First-principles data

Compound & Symmetry & System & Theory & Remark & Result & lab value \\
\hline
LiCaN & P4$_2$/mmc & - & r2SCAN meta-GGA & - & largest principal effective mass of holes 1.29 m_e; VB1–VB2 splitting at the VBM 0.12 eV; closest approach in energy of the next band to the lowest conduction band in the vicinity of the CBM 1.21 eV; smallest separation ΔE$_{min}$ to the next band for near-edge hole states 0.04 eV & - \\
Be$_2$VN$_3$ & Cc & - & r2SCAN meta-GGA & - & E$_f$ -1.07 eV per atom & - \\
LaSCl & P4/nmm & - & r²SCAN+D4 & - & mean atomic volume 27.1 Å³/atom & LaSCl (Pbcm): volume 28.01 Å³/atom (diffraction) \\
Sc$_4$RuCd$_5$ & P4/m & - & r2SCAN meta-GGA & - & E$_f$ -0.34 eV per atom & - \\
HgCrO$_4$ & Imma & no spin & r²SCAN+rVV10 & - & mean atomic volume 14.1 Å³/atom & - \\
RaBiO$_2$Br & C2/m & - & r²SCAN+rVV10 & - & mean atomic volume 24.0 Å³/atom & - \\
Rb2BiSbTe4 & P2/m & - & r²SCAN+rVV10 & - & ρ$_{calc}$ 5.59 g/cc; energy above the convex hull of competing phases 1 meV per atom; cohesive energy of the solid 2.79 eV per atom & - \\
ScTiIr$_5$P$_2$ & P4/mmm & wavelength: 450, thickness: 10 & PBEsol, from the optical spectrum & - & Drude plasma frequency 3.52 eV & - \\
wurtzite-derived Mg$_2$SbN$_3$ & - & - & an optimally tuned hybrid with spin-orbit coupling & - & computed band gap 3.21 eV & - \\
ZrRuTe & F-43m & temperature: 300 & Boltzmann equation in PET-OMat, on a structure that the potential relaxed and DFT didn't & - & wave-like tunneling fraction of κ$_L$ at room temperature from the Boltzmann transport equation with a machine learning potential 0.0 %; 4ph share of the total scattering rate of heat-carrying phonons at room temperature (phonon BTE with an ML potential) 5 %; phonon mean free path at 50% cumulative lattice thermal conductivity at room temperature (BTE, machine-learning potential) 48.3 nm & - \\
CsHg(CO$_3$)F & P$\bar{6}$ & - & r2SCAN meta-GGA & - & ρ$_{calc}$ 5.69 g/cc; energy above the convex hull of competing phases -50 meV per atom; cohesive energy of the solid 4.20 eV per atom & - \\
K3CuW2O8 & P-1 & element: O & r²SCAN, with a core hole & - & site-averaged oxygen 1s XPS binding energy calculated with a core hole 530.46 eV; maximum O 1s BE difference between sites 0.79 eV & - \\
TiPN3 & Cc & - & r2SCAN meta-GGA & - & electronic part of the relative permittivity at the r²SCAN level 6.31 & - \\
WC-type RuB & - & - & phonons alone in r²SCAN, at 300 K & - & r2SCAN electron mean free path at room temperature 16.7 nm & - \\
Li4MoO5 & P-1 & - & r²SCAN+U & - & r2SCAN+U lattice heat capacity per unit volume at 298 K in the harmonic approximation 3.49 MJ/(m³·K) & - \\
BaAg2Se2 & P-3m1 & - & r²SCAN+rVV10 & - & inverse effective dielectric constant (1/ε$_∞$ − 1/ε_0) for carrier cooling 0.0640 & - \\
TlCrSn2S6 & P-31m & - & r²SCAN+rVV10 & - & largest principal effective mass of holes 1.71 m_e; VB1–VB2 splitting at the VBM 0.31 eV; closest approach in energy of the next band to the lowest conduction band in the vicinity of the CBM 0.29 eV; smallest separation ΔE$_{min}$ to the next band for near-edge hole states 0.24 eV & - \\
AlGeO$_3$ & P$\bar{3}$1m & - & HSE06 hybrid DFT & - & computed min. direct gap 5.13 eV & - \\
LiHg$_3$ & P6$_3$/mmc & - & r²SCAN+rVV10 & - & E$_f$ -0.21 eV per atom & formation enthalpy -113 kJ/mol \\
SrMg$_2$Sn$_2$ & P4/nmm & - & r²SCAN+rVV10 & - & mean atomic volume 27.6 Å³/atom & - \\
Sr3Sn2GeTe6 & Pm & gap: HSE06, wavelength: 589, thickness: 500 & r2SCAN meta-GGA & - & computed Kane energy at the minimum direct band gap 2.31 eV & - \\
PrIr2B2 & Fddd & - & PBEsol, at 300 K with vibrations & - & mean atomic volume at room temperature from the PBEsol functional with lattice vibrations 15.00 Å³/atom & - \\
BaZnAsP & P4/nmm & - & r²SCAN+rVV10 & - & E$_f$ -0.84 eV per atom & - \\
SrMg2Au & Cmcm & - & r2SCAN meta-GGA & - & mean atomic volume 26.2 Å³/atom & - \\
KNa$_2$In$_2$As$_3$ & P$\bar{4}$m2 & - & r2SCAN meta-GGA & - & ρ$_{calc}$ 4.14 g/cc; energy above the convex hull of competing phases 104 meV per atom; cohesive energy of the solid 2.52 eV per atom & - \\
Rh$_2$BeSi & Fm$\bar{3}$m & - & r2SCAN meta-GGA & - & magnetization M 0.00 μB/atom & - \\
SbSCl & Pna2$_1$ & - & r²SCAN+D4 & - & ρ$_{calc}$ 4.07 g/cc; energy above the convex hull of competing phases -8 meV per atom & - \\
Cs2WO4 & Pnma & - & r2SCAN meta-GGA & - & magnetization M 0.00 μB/atom & - \\
Sr3B2Se6 & R-3c & - & an independent-particle absorption spectrum (r²SCAN+rVV10, shifted to HSE06's gap) & - & birefringence (λ = 589 nm) 0.439; RI at 589 nm 2.37; computed energy of the absorption threshold above the fundamental gap 0.27 eV & - \\
tetragonal CaWO$_4$ & - & - & r2SCAN meta-GGA & - & conduction-band density of states effective mass 3.74 m_e; effective electron mass m$_n$* in the direction of lowest mass 3.10 m_e; effective electron mass m$_n$* in the direction of largest mass 6.26 m_e; interband spacing to the next-higher band at the electron band edge 0.46 eV; hole DOS mass 6.41 m_e; lowest hole effective mass in any crystal direction 2.26 m_e & - \\
WMo$_2$Te$_2$O$_{15}$ & Cc & - & r²SCAN, of the electrons alone, at long wavelengths & - & index of refraction 2.358; linear birefringence 0.229 & - \\
KSmSe2 & R-3m & - & HSE06 hybrid DFT & 4f levels left out & computed band gap 2.63 eV & - \\